Be6Pd2B (Fm-3m)
functional: r²SCAN
ΔEf: -0.1 eV atom⁻¹

SiNH6F2 (P-3)
functional: r2SCAN+D4
ΔEf: -0.8 eV atom⁻¹

Bi3La5Br (P63/mcm)
functional: GGA-PBE
ΔEf: -1.1 eV atom⁻¹

orthorhombic perovskite TaNaO3 (Pnma)
functional: GGA-PBE
ΔEf: -2.6 eV atom⁻¹
measured: formation enthalpy -1378 kJ/mol (orthorhombic perovskite, powder, 298 K, oxide melt solution calorimetry with thermochemical cycle)

Ba2Rh9Cd2In6 (R-3m)
functional: r²SCAN
ΔEf: -0.4 eV atom⁻¹

ReBa2O4 (I4/mmm)
functional: r²SCAN
ΔEf: -2.5 eV atom⁻¹

rock-salt NdSe
functional: GGA-PBE
ΔEf: -1.8 eV atom⁻¹
measured: formation enthalpy -2.124 eV/atom (single crystal, 298.15 K, derived from atomisation enthalpy, Knudsen effusion mass spectrometry)

ZrCoI5Br (C2/m)
functional: r2SCAN+U
ΔEf: -0.8 eV atom⁻¹

K2NiF4-type CrSr2O4
functional: r2SCAN+rVV10
ΔEf: -2.9 eV atom⁻¹

AlGa2NaF6 (Fm-3m)
functional: r²SCAN
ΔEf: -2.8 eV atom⁻¹

NiMgLa2O6 (R-3)
functional: PBE+U
ΔEf: -2.7 eV atom⁻¹

TiClF3 (C2/m)
functional: r2SCAN+rVV10
ΔEf: -3.2 eV atom⁻¹